First-principles data

* hexagonal ScBe3P3 (P63/mmc): r2SCAN+rVV10 volume per atom 14.8 Å^3/atom
* BaSrI4 (I41/amd): HSEsol volume per atom 43.5 Å^3/atom
* tetragonal NaMgAlF6 (I-4): DFT (r2SCAN) volume per atom 11.5 Å^3/atom
* orthorhombic Na2HgO2 (Fddd): r2SCANh volume per atom 15.8 Å^3/atom [observed: Na2HgO2 (I4/mmm): volume 15.49 Å³/atom (diffraction)]
* NiSn3S6 (C2/m): DFT (r2SCAN) volume per atom 22.7 Å^3/atom
* cubic LuCu3Fe4O12 (Im-3): DFT-PBE volume per atom 9.6 Å^3/atom [observed: volume 9.74 Å³/atom (300 K, diffraction)]
* rhombohedral Cd2P2Se6 (cadmium phosphorus triselenide) (R-3): r2SCAN+rVV10 volume per atom 24.8 Å^3/atom
* orthorhombic Na2YbCdSb2 (Pmc21): DFT (r2SCAN) volume per atom 27.5 Å^3/atom
* monoclinic Mn(OH)3 (manganic hydroxide) (Cc): r2SCAN+rVV10 volume per atom 7.7 Å^3/atom
* monoclinic PbTaO4 (C2/c): r2SCAN+rVV10 volume per atom 13.3 Å^3/atom
* Sc2SnTe (R-3m): DFT-PBE volume per atom 25.8 Å^3/atom
* trigonal Cs2LiGaF6 (P-3m1): DFT-PBE volume per atom 18.2 Å^3/atom [observed: volume 17.20 Å³/atom (diffraction)]
* tetragonal Cs2CaH4 (I4/mmm): DFT (r2SCAN) volume per atom 23.4 Å^3/atom
* orthorhombic PbIBr (lead bromoiodide) (Pnma): r2SCAN+rVV10 volume per atom 33.6 Å^3/atom
* V2W3SiC4 (P-6m2): DFT-PBE volume per atom 10.8 Å^3/atom
* dolomite-type CaFe(CO3)2: DFT (r2SCAN) volume per atom 10.9 Å^3/atom
* BiAlO3 (Cm): DFT (r2SCAN) volume per atom 11.9 Å^3/atom
* cubic Co8Ni12Cu3B6 (Fm-3m): DFT-PBEsol volume per atom 9.5 Å^3/atom
* triclinic Cd13Sb10 (P1): r2SCAN+rVV10 volume per atom 28.2 Å^3/atom
* NaCl-type cadmium(II) telluride: DFT (r2SCAN) volume per atom 28.1 Å^3/atom [observed: CdTe (F-43m): volume 34.01 Å³/atom (diffraction)]
* cubic Ac3Cu3Sb4 (I-43d): r2SCAN+rVV10 volume per atom 25.8 Å^3/atom
* orthorhombic CN2S2F2 (Fmm2): r2SCAN+D4 volume per atom 15.6 Å^3/atom
* monoclinic WRe2Ni2Os (P21/m): DFT (r2SCAN) volume per atom 13.4 Å^3/atom
* EuTe (P63/mmc): r2SCAN+D3 volume per atom 43.1 Å^3/atom [observed: EuTe (Fm-3m): volume 35.68 Å³/atom (diffraction)]